Calculated properties

Experimentally, TiB2 (P6/mmm) has a shear modulus of 263 GPa, a Young's modulus of 570 GPa (ceramic, hot-pressed), a C11 of 660 GPa (single crystal, dynamic resonance), a C12 of 48.98 GPa (single crystal, 300 K) and a C13 of 98.4 GPa (single crystal, 300 K, rectangular parallelepiped resonance). Within PBEsol, hexagonal titanium diboride is found to have a DOS near EF (about ±0.2 eV) of 0.130 states/eV per atom, a Hill-averaged shear modulus GH of 269.3 GPa, an isotropic Young's modulus in the Voigt–Reuss–Hill (VRH) scheme of 604.1 GPa, an elastic constant C11 of 675.6 GPa, an elastic constant C12 of 71.59 GPa and an elastic constant C13 of 112.3 GPa.